DFT results

When TlAsSe2 (No. 8) is calculated with hybrid DFT (HSE06), the calculated least direct gap is 0.59 eV.
When SbBO3 (No. 4) is calculated with r2SCAN+rVV10 (remark: without LO-TO splitting), the highest zone-center phonon frequency is 1380 cm⁻¹.
We ran DFT (r2SCAN) on CaNbO3(OH) (No. 4) and found that its static dielectric constant is 23.2.
We ran DFT (r2SCAN) on SnBi (No. 164) and found that its formation energy is 0.05 eV per atom.
When Sr4Sb2O (I4mm) is calculated with r2SCAN+rVV10, the lowest optical vibration at Γ is 53 cm⁻¹, the highest vibration at Γ, with the longitudinal shift is 347 cm⁻¹ and the mean frequency of the polar vibrations is 67 cm⁻¹.
When LaPdH3 (No. 221) is calculated with isotropic Eliashberg theory in PBEsol, the superconducting temperature by isotropic Eliashberg theory is 0.0 K.
When RbNaHfO3 (No. 63) is calculated with DFT (r2SCAN), the formation energy is -2.74 eV per atom.
When Heusler Au2ZrIn (Fm-3m) is calculated with DFT (r2SCAN), the density is 12.85 g/cm³ and the states at Fermi level is 0.342 per eV per atom.
When Li2(NH3)CN2 (No. 1) is calculated with r2SCAN+D4, the formation energy is -0.55 eV per atom.
When Na2CO3 (No. 12) is calculated with HSE06+D3, the volume is 10.9 Å³ per atom. Experiment gives Na2CO3 (C2/m) a volume of 11.39 Å³/atom (110 K, diffraction).
When CsNa2Sb (No. 59) is calculated with the Wannier-Mott model (on r2SCAN's masses and permittivity), the radius of the exciton by the Wannier-Mott model is 26.7 Å and the binding energy of the exciton by the Wannier-Mott model is 0.043 eV.
When CsMnBi (No. 129) is calculated with r2SCAN+rVV10, the formation energy is -0.40 eV per atom.